In experiments on CuI (F-43m), the hole mass is 1.4 m_e (from emission band temperature shift, exciton-electron collision emission). According to DFT-PBEsol, wurtzite CuI [P6$_{3}$mc] has a directionally averaged hole effective mass (harmonic mean) of 0.441 m_0, a polycrystalline shear modulus in the Voigt-Reuss-Hill approximation of 16.52 GPa, a Hill-averaged Young's modulus of 44.52 GPa, an elastic constant C$_{11}$ of 71.61 GPa and an elastic constant C$_{12}$ of 39.79 GPa. In experiments on CsF (Fm-3m), the volume is 27.11 Å³/atom (diffraction). According to DFT-PBEsol, rock-salt CsF [Fm$\bar{3}$m] has a V/N of 26.3 Å^3/atom. At the MS2 level, CsCl-type IrAl (remark: doubtful) shows a DOS near E$_{F}$ (about ±0.2 eV) of 0.246 states/eV per atom. Experiment gives LiF (rock salt, Fm-3m) at ambient pressure a band gap of 13.7 eV (mostly low-temperature values). At the DFT (LDA) level, LiF [Fm-3m] (at 20 GPa) shows a calculated direct gap E$_{g}$,dir of 10.86 eV. According to DFT-r2SCAN, In$_{2}$AsN [P$\bar{4}$m2] (remark: doubtful) has a DOS near E$_{F}$ (about ±0.4 eV) of 0.100 states/eV per atom. According to DFT-PBEsol, cubic perovskite CsHgF$_{3}$ (at 10 GPa) (remark: without LO-TO splitting) has a highest phonon wavenumber at q = 0 (without LO–TO splitting) of 483 cm⁻¹. When unstrained InN (wurtzite, P63mc) is measured, the bulk modulus is 139 GPa (X-ray). At the DFT-PBEsol level, wurtzite InN [P6$_{3}$mc] (ε_[0001] = -0.5%, uniaxial) shows a bulk modulus B of 136 GPa. According to SevenNet-0 (machine-learned potential), CsCl-type PdCa [Pm-3m] has a bulk modulus B of 57 GPa.